DFT results

## hafnium titanium nitride (HfTi2N4) (Cmcm), (130) slab
r²SCAN+rVV10 results
surface energy: 1.94 J/m2

## Zn2Si2AsP3 (C2)
r2SCAN meta-GGA results
shear modulus: 57 GPa
Young's modulus: 141 GPa

## Mn2SiO4 (Pnma)
HSE06 hybrid DFT results
volume: 11.6 Å³/atom
lab value: volume 11.61 Å³/atom (diffraction)

## ScMnSi (P-62m)
r2SCAN meta-GGA results
energy of formation: -0.67 eV/atom

## Ba3Br4Cl2 (P1)
HSE06 hybrid DFT results
calculated band gap: 5.49 eV

## ordered Mg0.75Zn0.25O (Cm)
r2SCAN meta-GGA results
shear modulus: 48 GPa
Young's modulus: 128 GPa

## ZrVI6 (P-31m)
r²SCAN+D4 results
bulk modulus: 11 GPa

## ordered BeTe0.5Se0.5 (R3m)
r2SCAN meta-GGA results
bulk modulus: 67 GPa

## K2BaTa2O7 (I4/mmm)
r2SCAN meta-GGA results
energy of formation: -2.99 eV/atom

## intermetallic MnFe2Ga3 (P4/mmm)
r2SCAN meta-GGA results
largest atomic moment: 3.24 μB
magnetisation: 0.00 T
size of the spin polarisation at Fermi level: 0.00 %
lead of parallel spins over the best other order: -96 meV per magnetic atom

## zirconium zinc carbide (Zr2ZnC) (Cmcm), (150) slab
r2SCAN meta-GGA results
surface energy: 1.73 J/m2

## zirconium iron germanide (ZrFe4Ge2) (Pnnm)
r2SCAN meta-GGA results
largest atomic moment: 2.70 μB
magnetisation: 1.15 T
size of the spin polarisation at Fermi level: 4 %
lead of parallel spins over the best other order: 39 meV per magnetic atom

## marcasite ruthenium diphosphide
HSE06 hybrid DFT results
calculated least direct gap: 1.78 eV
calculated band gap with spin-orbit coupling: 1.06 eV
lab value: optical gap 0.8 eV (300 K, direct)

## sodium platinum telluride (Na2PtTe2) (Cmc2_1)
HSE06 hybrid DFT results
calculated band gap: 1.42 eV

## intermetallic Hf2Rh(311) surface (Fd-3m)
r2SCAN meta-GGA results
surface energy: 2.08 J/m2

## Freon 31 (P2_1)
HSE06 hybrid DFT results
calculated least direct gap: 7.74 eV